| Crystal | Space group | experiment | Method | Remark | Result |
|---|---|---|---|---|---|
| AgCuSe (copper silver selenide) | Pnma, #62 | - | r²SCAN+rVV10 | - | net spin moment 0.0 μB/atom |
| PbSb2O6-type CaSb2O6 | P-31m | band gap 5.0 eV (powder, optical) | hybrid DFT (HSE06) | - | calculated electronic band gap 4.8 eV |
| BaSbO2Cl | Cmcm, #63 | - | DFT (r2SCAN) | - | D_calc 5.15 g/cm³; formation energy ΔEcp relative to the most competing phases -57 meV atom⁻¹; atomization energy per atom 4.64 eV atom⁻¹ |
| BaS2 (barium disulfide) | P63/mmc, #194 | BaS2 (YbS2 type, C2/c): density 3.84 g/cm³ (single crystal, X-ray density, X-ray diffraction) | HSE06+D3 | - | calculated smallest valence-to-conduction band separation at the same k-point 3.17 eV; D_calc 3.41 g/cm³; formation energy ΔEcp relative to the most competing phases 205 meV atom⁻¹ |
| LiBr·H2O | P2, #3 | - | r²SCAN+D4 | - | calculated electronic band gap 4.5 eV |
| NdSnSb3 | C2/m, #12 | - | r²SCAN+rVV10 | - | average volume per atom 29 Å³ per atom |
| Tl2CaPb2Cu2O8 | I4/mmm, #139 | - | DFT (r2SCAN) | - | calculated smallest valence-to-conduction band separation at the same k-point 0.88 eV |
| NaHoS2 | R-3m, #166 | - | DFT (r2SCAN) | 4f moments left out | net spin moment 0.0 μB/atom |